First-principles data

indium(II) telluride (space group Fm-3m), P = 2 GPa; r2SCAN+D3(BJ); DOS near EF (about ±0.2 eV): 0.435 states/eV per atom; avg. Fermi velocity vF: 10.37 10⁵ m/s
FeSi-type osmium monosilicide; GW (G0W0@PBE); calculated band gap Eg: 0.8 eV [experimental value: band gap = 0.34 eV (direct)]
hafnium titanate (space group P-4m2); PBE; lattice parameter a: 3.505 angstrom; lattice parameter c: 5.267 angstrom; D_calc: 7.451 g/cm^3; average distance from each atom to its closest neighbor: 1.984 angstrom [experimental value: HfTiO4 (Pbcn): density = 7.21 g/cm³]
GeO6Si2 (space group C222), +2% equibiaxial strain in (100); PET-OMat-S (machine-learned potential); volume per atom: 15 Å3/atom
K2NbO6Ta (space group P4/mmm); GW (G0W0@PBEsol); calculated band gap Eg: 2.8 eV [experimental value: KTa0.5Nb0.5O3 (alloy): band gap = 3.6 eV]
CdI4Sn (space group C2/m); HSE06@PBE; calculated band gap Eg: 2.3 eV
C2SiTi (space group P3m1); PBEsol (remark: doubtful); orientationally averaged effective hole mass (harmonic average): 0.698 mₑ
Ge4Sn (space group R3m), +2.4% equibiaxial strain in (010); PBE; lattice parameter c: 52.66 angstrom; D_calc: 4.997 g/cm^3; average distance from each atom to its closest neighbor: 2.561 angstrom; minimum distance from Ge to its nearest neighbors: 2.526 angstrom; maximum first-shell bond length around germanium: 2.733 angstrom; strain perpendicular to the (010) plane: -1.500 %
In4SSeTe2 (space group P3m1), +1.5% equibiaxial strain in (0001); vdW-DF-C09 (remark: doubtful: the gap is so narrow that the bands may be crossed or inverted); calculated minimum direct band gap: 0.081 eV
1T-SnSe2 (space group P-3m1), -1.5% uniaxial strain along [1-100]; LDA (remark: doubtful: the gap is so narrow that the bands may be crossed or inverted); calculated band gap Eg: 0.1 eV [experimental value: unstrained SnSe2 (CdI2 type (C6), P-3m1): band gap = 1.0 eV (indirect)]
AlAs6In7Sb2 (space group Pm); r2SCAN; calculated band gap Eg: 0.0 eV
CoLu2O6Ti (space group Fm-3m), in the unit cell of La2TiCoO6; PBEsol; DOS near EF (about ±0.2 eV): 0.227 states/eV per atom; electron spin polarization in an energy window around EF: 93.29 %; maximum local spin moment: 0.870 Bohr magnetons
cubic calcium titanium trioxide, initial space group Cmmm; PBE; volume per atom: 12 Å3/atom [experimental value: CaTiO3 (Pnma): volume = 11.17 Å³/atom (298 K, diffraction)]
Al3Co (space group P4/mmm); EAM (force field); softest optical mode frequency at q = 0 (negative if unstable): 134.4 1/cm
O5SbTa (space group Pm), uniaxially strained by +3.6% along [010]; PBEsol; volume per atom: 15 Å3/atom
Al2Ge2KLa (space group Pmm2); PET-MAD-S 1.6 (machine-learned potential) (remark: without LO-TO splitting); highest Γ-point phonon frequency: 382 1/cm
gallium monoselenide, 2D slab; PBE0@PBE; calculated minimum direct band gap: 3.592 eV
BiCuO2 (space group Immm), -2.25% equibiaxial strain in (010); vdW-DF-C09; strain energy Es: 9.966 meV per atom; average in-plane stress (tensile positive): -4.415 GPa
GaInSe2 (space group P3m1); rev-vdW-DF2; lattice parameter a: 3.918 angstrom; lattice parameter c: 32.82 angstrom; D_calc: 5.214 g/cm^3; average distance from each atom to its closest neighbor: 2.575 angstrom; minimum distance from In to its nearest neighbors: 2.632 angstrom; maximum first-shell bond length around indium: 2.797 angstrom
NNbTa (space group P4/nmm); SevenNet-0 (machine-learned potential) (remark: without LO-TO splitting); highest Γ-point phonon frequency: 430 1/cm
TiSi3O8 (space group P-4m2), -1% uniaxial strain along [001]; r2SCAN; calculated band gap Eg: 4.8 eV
InAl2Sb3 (space group P3m1), at 4.5 GPa; PBEsol; softest optical mode frequency at q = 0 (negative if unstable): 25.63 1/cm
cubic perovskite BaMoO3 (space group Pm-3m), +3% biaxial strain in the (110) plane; PBE (remark: without LO-TO splitting); highest Γ-point phonon frequency: 499 1/cm
CsH2PO4 (space group P21/m), -4.5% uniaxial strain along [001]; r2SCAN (remark: doubtful: two programs disagree under PBEsol); softest optical mode frequency at q = 0 (negative if unstable): -752.3 1/cm
CdO (space group F-43m); PBE+D4 (remark: doubtful); modulus of rigidity (Hill average): 13.44 GPa; VRH-averaged elastic modulus E: 38.57 GPa; elastic stiffness c11: 104.1 GPa; elastic stiffness c12: 94.89 GPa; elastic stiffness c44: 26.51 GPa; Poisson's ratio νH in the Hill approximation: 0.434
InNaO (space group P4/mmm); MACE-MPA-0 (machine-learned potential); volume per atom: 17 Å3/atom
AlLiNb2O6 (space group Pmm2), P = 8 GPa; LAK; DOS near EF (about ±0.2 eV): 0.276 states/eV per atom
ReS3SeSn (space group P3m1); optB88-vdW; DOS near EF (about ±0.4 eV): 0.426 states/eV per atom
MoSSe (space group P-6m2), uniaxially strained by -2.4% along [1-100]; HSE06@PBE; calculated band gap Eg: 1.2 eV [experimental value: MoSSe (P3m1): band gap = 1.96 eV (film, 1 layer, 13 K, scanning tunnelling spectroscopy)]
GeO4Sn (space group P-3m1); GW (G0W0@PBE); calculated minimum direct band gap: 2.818 eV
AlAu3Ga2S3Se3 (space group Cm); rVV10; volume per atom: 23 Å3/atom
NbO4Ti (space group Pca21), -3.6% equibiaxial strain in (100); PBE; net magnetization: 0.1 μB per atom